DFT results

formula & space group & case & experiment & theory & remark & result \\
\hline
BiBr & C2/m, #12 & - & - & r2SCAN0 & - & calculated band gap 1.92 eV \\
Sb2SeTe2 & - & sheet, -3% biaxial strain in its plane & - & PBE+D3 & - & calculated band gap 0.92 eV \\
Zr3Si3N8 & R-3m, #166 & uniaxially strained by +1% along [11-20] & - & PET-OMAD-S (machine-learned potential) & - & volume 10.9 Å³/atom \\
Ga2TeSe & R3m, #160 & at 2 GPa & - & PBE+D3(BJ) & - & lowest optical phonon at the zone centre (negative if imaginary) 50.28 cm⁻¹ \\
TaLaO4 & Cmc21, #36 & (001)-plane biaxial strain: +1% & - & PBE & doubtful & hole mass (harmonic mean over directions) 2.157 m_e \\
Cu2CoSiS4 & I-42m & - & a = 5.269, c = 10.336 Å (295 K, powder XRD), density = 3.96 g/cm³ (tetragonal, calculated from X-ray cell) & PBEsol & - & lattice constant a 5.113 Å; lattice constant c 10.34 Å; density 4.208 g/cm³; mean distance to the nearest neighbour 2.195 Å; shortest distance from Cu to its first shell of neighbours 2.248 Å; longest distance from Cu to its first shell of neighbours 2.248 Å \\
Sb2Os2O7 & Fd-3m, #227 & - & - & PBEsol & - & volume 11.9 Å³/atom \\
NiFeO2 & P3m1, #156 & - & - & PBE & doubtful & magnetic moment 1.33 μB/atom \\
AlIn2N3 & Imm2, #44 & uniaxially strained by -1.2% along [001] & - & PBEsol & - & lattice constant a 3.375 Å; lattice constant b 10.21 Å; lattice constant c 4.730 Å; density 6.089 g/cm³; mean distance to the nearest neighbour 1.980 Å; shortest distance from Al to its first shell of neighbours 1.885 Å \\
Na3Bi2 & C2/c & +1.2% uniaxial strain along [100] & - & PBEsol & - & lattice constant a 8.593 Å; lattice constant b 8.810 Å; lattice constant c 8.131 Å; density 5.393 g/cm³; mean distance to the nearest neighbour 3.184 Å; shortest distance from Na to its first shell of neighbours 3.234 Å \\
GaInSbAs & P3m1, #156 & - & - & PBE & doubtful & elastic constant C44 21.63 GPa; Poisson's ratio (Hill average) 0.281; Vickers hardness (empirical estimate) 3.600 GPa; longitudinal speed of sound in a polycrystal 3.841 km/s; transverse speed of sound in a polycrystal 2.120 km/s; elastic Debye temperature 226.8 K \\
ZnSe & P6422, #181 & - & ZnSe (F-43m): volume = 22.76 Å³/atom (diffraction) & LDA & - & volume 19.4 Å³/atom \\
PtMnP & F-43m, #216 & - & - & PBE & - & density of states within about 0.2 eV of the Fermi level 0.331 states/eV per atom; mean Fermi velocity 5.297 10⁵ m/s; spin polarisation near the Fermi level 99.49 %; largest spin moment on one atom 3.611 μB \\
Al3Ga3N4As2 & Pmm2, #25 & - & - & PET-OMat-S (machine-learned potential) & - & elastic Debye temperature 478.6 K \\
HfCs4GeCl12 & R-3m, #166 & - & - & PET-OMat-S (machine-learned potential) & without LO-TO splitting & highest zone-center phonon 315 cm-1 \\
Hf2SrBaO6 & P4/mmm, #123 & under biaxial strain of +1.6% in the (001) plane, other dimensions fixed & - & PBE & - & mean distance to the nearest neighbour 2.278 Å; shortest distance from O to its first shell of neighbours 2.066 Å; longest distance from O to its first shell of neighbours 2.126 Å \\
HfSiC2 & R3m & - & - & PET-OMat-S+D3(BJ) (machine-learned potential) & - & volume 13.0 Å³/atom \\
Co2ScKO6 & P4/mmm, #123 & - & - & MACE-MPA-0 (machine-learned potential) & without LO-TO splitting & highest zone-center phonon 614 cm-1 \\
Ba2AsTaO6 & P4/mmm, #123 & - & - & PBEsol & - & volume 14.0 Å³/atom \\
WHfC2 & P3m1, #156 & - & - & WC & - & calculated band gap 0.00 eV \\
InNi2ZrCd & Cmmm, #65 & - & - & MACE-MPA-0 (machine-learned potential) & doubtful: it relaxed to a cell whose proportions differ from the given one's by over 8% & volume 17.5 Å³/atom \\
SnTiSr2O6 & Fm-3m, #225 & (001)-plane biaxial strain: +1% & - & SevenNet-l3i5 (machine-learned potential) & - & energy relative to the unstrained cell 2.424 meV/atom; mean in-plane stress, positive in tension 2.915 GPa \\
GeRuSe4 & Cmmm, #65 & at 2 GPa & - & PBE & - & longest distance from Ru to its first shell of neighbours 2.485 Å; change in volume -2.887 % \\
NiK2RbF6 & I4/m, #87 & - & - & PBE+U & - & formation energy -2.63 eV/atom \\
4H-GeC & P63mc, #186 & (0001)-plane biaxial strain: +2% & - & SCAN & - & electron effective mass 0.36 m_e \\
AlCuAg & C2/m, #12 & (001)-plane biaxial strain: -1.5% & - & EAM (force field) & doubtful: it relaxed to a cell whose proportions differ from the given one's by over 8% & energy relative to the unstrained cell 3.194 meV/atom; mean in-plane stress, positive in tension -2.207 GPa \\
CdI2 & - & 2D sheet & - & PBE & - & electron affinity 4.02 eV \\
GaNaSiO4 & I212121, #24 & at 3 GPa & - & PET-MAD-S 1.6 (machine-learned potential) & - & volume 11.1 Å³/atom \\
MgGeO3 & C2/m, #12 & under biaxial strain of +2% in the (001) plane, other dimensions fixed & - & PBEsol & - & mean distance to the nearest neighbour 1.816 Å; shortest distance from Mg to its first shell of neighbours 2.028 Å; longest distance from Mg to its first shell of neighbours 2.203 Å \\
MnGaSr2O5F & Pmmm, #47 & strained +4.5% in shear between [100] and [001] & - & PBE & not the ground state & magnetic moment 0.30 μB/atom \\
Ir4GeSi3 & Pm, #6 & - & - & AM05 & doubtful: it includes the strain energy of another functional's geometry & formation energy -0.62 eV/atom \\
rosiaite (PbSb2O6) & - & (11-20)-plane biaxial strain: +1% & unstrained PbSb2O6 (P-31m): volume = 14.49 Å³/atom (diffraction) & PBE & - & volume 15.3 Å³/atom \\